Calculated properties

Within MACE-MPA-0 (machine-learned potential), trigonal Pb6S5Se (#164) is found to have a volume of 27.7 Å³ per atom.
In3AlO6 (P-6m2) (+0.8% uniaxial strain along [11-20]) was studied in HSE06, where its mean lateral strain ε_lat equals -0.299 %.
orthorhombic IrLa2Ni2 (#71) was studied in PET-OMat-S (machine-learned potential), where its formation energy from the elements equals -0.48 eV per atom.
Within r²SCAN, monoclinic BrClH2O2PbSr (#8) is found to have a lowest zone-centre optic mode frequency (negative when imaginary) of 51.48 cm^-1, a mean high-frequency relative permittivity of 3.530 and a zero-frequency electronic refractive index (directional average) of 1.879.
orthorhombic CGe3Si2 (#44) was studied in AM05, where its volume equals 18.0 Å³ per atom.
Within HSE06, Y2ZnIn (P4/mmm) (+2.4% uniaxial strain along [001], other dimensions held) is found to have a calculated E_gap of 0.00 eV.
Within PBEsol, rhombohedral Al3IrTi2 (#166) is found to have a second-order elastic constant C33 of 324.9 GPa, a second-order elastic constant C44 of 110.8 GPa, a VRH Poisson's ratio of 0.233, a polycrystalline longitudinal sound velocity of 6.605 km s⁻¹, a S-wave velocity of the polycrystalline material of 3.897 km s⁻¹ and a θD from elastic constants of 518.8 K.
orthorhombic Ag2Br4Fe (#65) was studied in PBEsol, where its formation energy from the elements equals -0.42 eV per atom.
orthorhombic Ga2InN3 (#44) (under an applied pressure of 5 GPa) was studied in SCAN0, where its calculated minimum vertical band gap equals 2.911 eV.
orthorhombic Hf2PdW (#65) was studied in optB88-vdW, where its density of states within about 0.4 eV of the Fermi energy equals 0.695 states/eV per atom.
Within HSE06, trigonal Bi2MgO6 (#162) (remark: without LO-TO splitting) is found to have a highest phonon wavenumber at q = 0 (without LO–TO splitting) of 596 cm^-1.
Within PBEsol, triclinic AgBr6Sr (#2) is found to have a formation energy from the elements of -1.03 eV per atom.
L12 Ag3In was studied in r²SCAN, where its unit-cell edge length a equals 4.188 Å, its calculated density equals 9.908 g/cm³, its average nearest-neighbor distance ⟨dNN⟩ equals 2.962 Å, its shortest bond length from In to its first coordination sphere equals 2.962 Å and its largest In–ligand distance in the first coordination shell equals 2.962 Å. Experiment gives it a = 4.144 Å (diffraction).
Within PET-OMAD-S (machine-learned potential), HfTaVSi6 (P2) is found to have a Voigt–Reuss–Hill shear modulus of 114.8 GPa, a Hill Young's modulus EH of 278.3 GPa, a VRH Poisson's ratio of 0.212, a polycrystalline longitudinal sound velocity of 6.468 km s⁻¹, a S-wave velocity of the polycrystalline material of 3.909 km s⁻¹ and a θD from elastic constants of 531.1 K.
orthorhombic Al3As3InP (#25) (under uniaxial strain of -2% in the [010] direction) was studied in optB88-vdW, where its elastic strain energy equals 3.154 meV per atom and its σ (uniaxial, tension positive) equals -2.122 GPa.
Cu5Sn (C2/m) was studied in r²SCAN (remark: without LO-TO splitting), where its highest phonon wavenumber at q = 0 (without LO–TO splitting) equals 232 cm^-1.